According to SCAN, MgLaGe2 (P4/mmm) has an average volume per atom of 22.6 Å³/atom. At the MACE-MPA-0 (machine-learned potential) level, vacancy-ordered double perovskite Cs2GeCl6 (Fm-3m, cubic) shows an average volume per atom of 33.5 Å³/atom. Experiment gives Cs2GeCl6 (Fm-3m) a volume of 29.56 Å³/atom (diffraction). At the MACE-MPA-0 (machine-learned potential) level, monoclinic Fe1 Rb1 Te2 (C2/c, monoclinic) shows an average volume per atom of 35.1 Å³/atom. According to HSE06, orthorhombic ordered Ba0.5Sr0.5IrGe3 (Amm2, orthorhombic) has an average volume per atom of 20.6 Å³/atom. According to EAM (force field), tetragonal Al5 Co1 Ni4 (P4/mmm, tetragonal) has an average volume per atom of 13.3 Å³/atom. At the r2SCAN level, YZn2Ga2 (I4/mmm) shows an average volume per atom of 17.9 Å³/atom. At the rVV10 level, monoclinic Br6 N1 O2 P1 (C2/m, monoclinic) shows an average volume per atom of 24.9 Å³/atom. According to CHGNet 0.3.0 (machine-learned potential), vacancy-ordered double perovskite Rb2PtCl6 has an average volume per atom of 29.2 Å³/atom. Experiment gives it a volume of 26.82 Å³/atom (diffraction). At the PBEsol level, rhombohedral ordered Cd0.75Zn0.25O (R3m, rhombohedral) shows an average volume per atom of 14.9 Å³/atom. According to vdW-DF2, rhombohedral S2 Sb2 Te1 (R3m, rhombohedral) has an average volume per atom of 30.5 Å³/atom. According to PBEsol, orthorhombic Bi1 Nb1 O4 (Cmc21, orthorhombic) (biaxially strained by -1% in the (001) plane) has an average volume per atom of 13.6 Å³/atom. Experiment gives unstrained Bi1 Nb1 O4 (P-1) a volume of 13.55 Å³/atom (diffraction). According to PET-MAD-S 1.6+D3(BJ) (machine-learned potential), zinc-blende CdTe (F-43m) has an average volume per atom of 34.5 Å³/atom. As measured, it has a volume of 34.01 Å³/atom (diffraction). According to HSE06, trigonal ordered Hf0.5Ti1.5NbN3 (P312, trigonal) has an average volume per atom of 10.4 Å³/atom. At the r2SCAN level, Mo5PtAl2 (P-4m2) shows an average volume per atom of 15.2 Å³/atom. According to r2SCAN, cubic As1 Cs1 Na2 (Fm-3m, cubic) has an average volume per atom of 28.5 Å³/atom. According to PET-OMAD-S (machine-learned potential), trigonal Al3 As1 Ga1 N3 (P3m1, trigonal) has an average volume per atom of 13.1 Å³/atom.